[r²SCAN] RbKCa₂F₆ (space group Fm3̄m), ε_[001] = +3%, uniaxial: volumetric mass density = 2.952 g cm⁻³, average distance from each atom to its closest neighbor = 2.411 Å, minimum distance from K to its nearest neighbors = 3.129 Å, longest K–neighbour distance in the first coordination sphere = 3.183 Å, mean transverse strain ε_trans = -0.395 %
[PBE+D3(BJ)] AlTaTe₄ (space group P6̄m2): volumetric mass density = 7.713 g cm⁻³, average distance from each atom to its closest neighbor = 2.784 Å, unit cell dimension a = 3.713 Å, lattice parameter c = 25.91 Å, average nearest-neighbor distance at the 3-coordinate Te site = 2.785 Å
[DFT-LDA] ScGd (space group Pm3̄m) (remark: not the ground state): volumetric mass density = 6.593 g cm⁻³, average distance from each atom to its closest neighbor = 3.210 Å, unit cell dimension a = 3.707 Å, average nearest-neighbor distance at the 8-coordinate Sc site = 3.210 Å
[PBE+D3(BJ)] ordered In₀.₅Ga₀.₅Te (space group R3m): volumetric mass density = 5.650 g cm⁻³, average distance from each atom to its closest neighbor = 2.696 Å, unit cell dimension a = 4.196 Å, lattice parameter c = 25.43 Å, average nearest-neighbor distance at the 3-coordinate Te site = 2.774 Å
[r²SCAN] mercury indium sulfide (HgIn₂S₄) (space group I4̄): volumetric mass density = 5.057 g cm⁻³, average distance from each atom to its closest neighbor = 2.493 Å, unit cell dimension a = 5.726 Å, lattice parameter c = 11.19 Å, average nearest-neighbor distance at the 4-coordinate In site = 2.480 Å; vs experiment: HgIn2S4 (spinel, Fd-3m): density 5.815 g/cm³ (X-ray density)
[GGA-PBEsol] AuMg (space group P63/mmc): volumetric mass density = 8.976 g cm⁻³, average distance from each atom to its closest neighbor = 2.730 Å, unit cell dimension a = 4.190 Å, lattice parameter c = 5.384 Å, average nearest-neighbor distance at the 6-coordinate Mg site = 2.769 Å
[PBE+D3(BJ)] 1T-tantalum diselenide: volumetric mass density = 8.924 g cm⁻³, average distance from each atom to its closest neighbor = 2.596 Å, unit cell dimension a = 3.442 Å, lattice parameter c = 6.147 Å, average nearest-neighbor distance at the 6-coordinate Ta site = 2.596 Å; vs experiment: density 8.569 g/cm³ (1T), a = 3.477, c = 6.272 Å (1T)
[GGA-PBE] WNbCSi (space group R3m): volumetric mass density = 9.574 g cm⁻³, average distance from each atom to its closest neighbor = 2.278 Å, unit cell dimension a = 3.123 Å, lattice parameter c = 19.51 Å, average nearest-neighbor distance at the 3-coordinate W site = 2.117 Å
[GGA-PBE] Cd₂BiCl (space group R3̄m): volumetric mass density = 6.662 g cm⁻³, average distance from each atom to its closest neighbor = 3.057 Å, unit cell dimension a = 4.372 Å, lattice parameter c = 21.20 Å, average nearest-neighbor distance at the 6-coordinate Bi site = 3.032 Å
[r²SCAN] rock-salt TiN (space group Fm-3m): volumetric mass density = 5.393 g cm⁻³, average distance from each atom to its closest neighbor = 2.120 Å, unit cell dimension a = 4.240 Å, average nearest-neighbor distance at the 6-coordinate Ti site = 2.120 Å; vs experiment: density 5.4 g/cm³ (cubic, 293 K), a = 4.23 Å
[GGA-PBE] CsRb₃H₂Br₂ (space group I4/mmm): volumetric mass density = 2.882 g cm⁻³, average distance from each atom to its closest neighbor = 3.378 Å, unit cell dimension a = 6.774 Å, lattice parameter c = 13.84 Å, average nearest-neighbor distance at the 6-coordinate H site = 3.411 Å
[GGA-PBEsol] Sr₂ZrHfO₆ (space group P4/mmm): volumetric mass density = 6.447 g cm⁻³, average distance from each atom to its closest neighbor = 2.222 Å, unit cell dimension a = 4.114 Å, lattice parameter c = 8.231 Å, average nearest-neighbor distance at the 6-coordinate Hf site = 2.053 Å
[r²SCAN] zinc-blende ZnTe: volumetric mass density = 5.605 g cm⁻³, average distance from each atom to its closest neighbor = 2.648 Å, unit cell dimension a = 6.115 Å, average nearest-neighbor distance at the 4-coordinate Te site = 2.648 Å; vs experiment: density 5.7 g/cm³ (zincblende), a = 6.104 Å (300 K)
[DFT-LDA] TiMoN₂ (space group P3̄m1): volumetric mass density = 7.599 g cm⁻³, average distance from each atom to its closest neighbor = 2.114 Å, unit cell dimension a = 2.810 Å, lattice parameter c = 5.489 Å, average nearest-neighbor distance at the 6-coordinate Ti site = 2.102 Å
[PBE+D3(BJ)] GaNbS₂Se₂ (space group P2/m): volumetric mass density = 5.068 g cm⁻³, average distance from each atom to its closest neighbor = 2.482 Å, unit cell dimension a = 5.680 Å, b-axis length = 3.477 Å, lattice parameter c = 6.390 Å, conventional-cell β = 92.77 degrees
[GGA-PBEsol] BaAl2TiO6 (space group I-42m): volumetric mass density = 5.270 g cm⁻³, average distance from each atom to its closest neighbor = 1.986 Å, unit cell dimension a = 5.345 Å, lattice parameter c = 7.392 Å, average nearest-neighbor distance at the 4-coordinate Ti site = 1.979 Å
[GGA-PBE] CdZrNSb (space group P3m1): volumetric mass density = 5.586 g cm⁻³, average distance from each atom to its closest neighbor = 2.281 Å, unit cell dimension a = 4.151 Å, lattice parameter c = 6.760 Å, mean distance between the Zr site and its first-shell neighbors = 1.929 Å
[PBE+D3(BJ)] Ga₄TeSe₂S (space group P3m1) (remark: doubtful): volumetric mass density = 4.942 g cm⁻³
[GGA-PBE] AuInS₂ (space group P3m1): volumetric mass density = 5.868 g cm⁻³, average distance from each atom to its closest neighbor = 2.491 Å, unit cell dimension a = 4.180 Å, average nearest-neighbor distance at the 4-coordinate S site = 2.611 Å
[GGA-PBE] pyrochlore lead pyrotantalate (space group Fd3̄m): volumetric mass density = 9.322 g cm⁻³, average distance from each atom to its closest neighbor = 2.106 Å, unit cell dimension a = 10.82 Å, average nearest-neighbor distance at the 6-coordinate Ta site = 2.018 Å
[GGA-PBEsol] CaSn₂Sb₂ (space group P3̄m1): volumetric mass density = 5.591 g cm⁻³, average distance from each atom to its closest neighbor = 3.076 Å, unit cell dimension a = 5.255 Å, lattice parameter c = 6.471 Å, average nearest-neighbor distance at the 4-coordinate Sn site = 3.044 Å
[DFT-LDA] TiNiIn (space group Amm2): volumetric mass density = 7.837 g cm⁻³, average distance from each atom to its closest neighbor = 2.466 Å, unit cell dimension a = 8.294 Å, b-axis length = 5.304 Å, lattice parameter c = 8.530 Å, average nearest-neighbor distance at the 12-coordinate In site = 2.865 Å
[r²SCAN] SrCaSn₂O₆ (space group Pmma), Pmma chemical order, 33% hetero-pairs: volumetric mass density = 5.898 g cm⁻³, average distance from each atom to its closest neighbor = 2.127 Å, unit cell dimension a = 5.689 Å, b-axis length = 7.999 Å, lattice parameter c = 5.705 Å
[GGA-PBE] BeTe (space group F-43m): volumetric mass density = 4.993 g cm⁻³, average distance from each atom to its closest neighbor = 2.453 Å, unit cell dimension a = 5.664 Å, average nearest-neighbor distance at the 4-coordinate Te site = 2.453 Å; vs experiment: density 5.09 g/cm³ (zincblende, calculated (X-ray) density), a = 5.62 Å (zincblende (sphalerite type))
[GGA-PBE] rock-salt hafnium mononitride: volumetric mass density = 13.58 g cm⁻³, unit cell dimension a = 4.549 Å; vs experiment: density 13.84 g/cm³ (fcc, theoretical density), a = 4.525 Å
[GGA-PBE] MgCoO₂ (space group Pmn2₁) (remark: not the ground state): volumetric mass density = 3.966 g cm⁻³, average distance from each atom to its closest neighbor = 1.981 Å, unit cell dimension a = 3.282 Å, b-axis length = 5.664 Å, lattice parameter c = 5.191 Å, average nearest-neighbor distance at the 4-coordinate Co site = 1.989 Å
[GGA-PBEsol] ordered Mg₀.₂₅Zn₀.₇₅S (space group I4̄2m): volumetric mass density = 3.611 g cm⁻³, average distance from each atom to its closest neighbor = 2.338 Å, unit cell dimension a = 5.435 Å, lattice parameter c = 10.85 Å, average nearest-neighbor distance at the 4-coordinate S site = 2.353 Å
[r²SCAN] La₂TiVO₆ (space group Fm3̄m): volumetric mass density = 6.472 g cm⁻³, average distance from each atom to its closest neighbor = 2.113 Å, unit cell dimension a = 7.857 Å, average nearest-neighbor distance at the 6-coordinate V site = 1.988 Å
[GGA-PBEsol] In₂Ga₂As₃Bi (space group P3m1): volumetric mass density = 6.048 g cm⁻³, average distance from each atom to its closest neighbor = 2.582 Å, unit cell dimension a = 4.237 Å, lattice parameter c = 14.18 Å, average nearest-neighbor distance at the 4-coordinate Bi site = 2.798 Å
[rev-vdW-DF2] GeBi₂SeTe₃ (space group R3m): volumetric mass density = 7.484 g cm⁻³, average distance from each atom to its closest neighbor = 2.979 Å, unit cell dimension a = 4.286 Å, lattice parameter c = 39.85 Å, average nearest-neighbor distance at the 6-coordinate Bi site = 3.209 Å
[GGA-PBE] TiCoAl2 (space group Fm-3m): volumetric mass density = 4.795 g cm⁻³, average distance from each atom to its closest neighbor = 2.625 Å, unit cell dimension a = 6.061 Å, average nearest-neighbor distance at the 8-coordinate Co site = 2.625 Å
[r²SCAN] Al3Te2S (space group P-3m1): volumetric mass density = 4.590 g cm⁻³, average distance from each atom to its closest neighbor = 2.769 Å, unit cell dimension a = 4.005 Å, lattice parameter c = 9.591 Å, average nearest-neighbor distance at the 6-coordinate Al site = 2.815 Å